Calculated properties

monoclinic CsClF$_2$ [C2/m] | r2SCAN (remark: doubtful) | hole mass (harmonic mean over directions): 6.385 m_e
trigonal ordered Sn$_{0.25}$Si$_{0.25}$Ge$_{0.5}$ [P3m1] | r2SCAN | volume: 24.9 Å³ per atom
w-boron monoarsenide, +1% biaxial strain in the (10-10) plane, other dimensions held | DD-r2SCANH | computed band gap: 1.73 eV; vs experiment: unstrained BAs (zincblende, F-43m): band gap = 1.82 eV
Mn2NiPt9 [P-3m1], +1.6% biaxial strain in the (0001) plane | PET-OMat-S (machine-learned potential) | lowest optical phonon at the zone centre (negative if imaginary): 67.54 cm⁻¹
Cd3PbSe4 [R3m], on the lattice of Cd3HgSe4 | HSE06 | computed smallest direct gap: 1.982 eV
NaCs₂AsCl₆ [Fm3̄m] | HSE06 | density: 3.202 g/cm³ | mean distance to the nearest neighbour: 2.781 Å | lattice constant a: 10.61 Å | mean distance from Cl to its 2 nearest neighbours: 2.653 Å
tetragonal FePtNi [I4mm], +1.6% biaxial strain in the (110) plane | PBEsol | density of states within about 0.2 eV of the Fermi level: 0.787 states/eV per atom | mean Fermi velocity: 4.115 10⁵ m/s | spin polarisation near the Fermi level: -45.95 % | largest spin moment on one atom: 2.818 μB | energy relative to the unstrained cell: 5.058 meV/atom | mean in-plane stress, positive in tension: 3.948 GPa
Zr4SnC2As [P-6m2] | LDA | formation energy: -1.00 eV per atom
rhombohedral HfZrRh$_2$As$_2$ [R3m], on the lattice of HfZrRh2Sb2 | LDA | computed smallest direct gap: 0.236 eV
trigonal Hf$_2$SnS$_2$Se$_4$ [P3m1], -1.5% biaxial strain in the (0001) plane | optB86b-vdW | volume: 23.8 Å³ per atom
orthorhombic HfZr$_2$WN$_4$ [Pmm2] | PBEsol (remark: without LO-TO splitting) | highest zone-center phonon: 661 cm⁻¹
orthorhombic Sc$_2$Co$_5$IrB$_4$ [Cmmm] | RPA@r2SCAN (remark: doubtful: the cell and its end members may not have kept one structure) | energy of mixing from ScIr3B2 and ScCo3B2 in the P6/mmm structure: -2.256 meV/atom
RbTe [Pbam] | HSE06 | computed band gap: 1.63 eV
tetragonal CuTi$_2$Sb$_3$ [P-4m2] | r2SCAN+SOC | volume: 19.7 Å³ per atom; vs experiment: volume = 22.18 Å³/atom (diffraction)
orthorhombic MnAu$_2$ [Immm] | HSE06 | density of states within about 0.2 eV of the Fermi level: 0.304 states/eV per atom | spin polarisation near the Fermi level: -23.15 % | largest spin moment on one atom: 4.440 μB; vs experiment: MnAu2 (tetragonal, I4/mmm): ordered moment = 3.04 μB (for Mn, 290 K)
tetragonal MgTi$_2$Zr [P4mm] | LAK | density of states within about 0.2 eV of the Fermi level: 0.824 states/eV per atom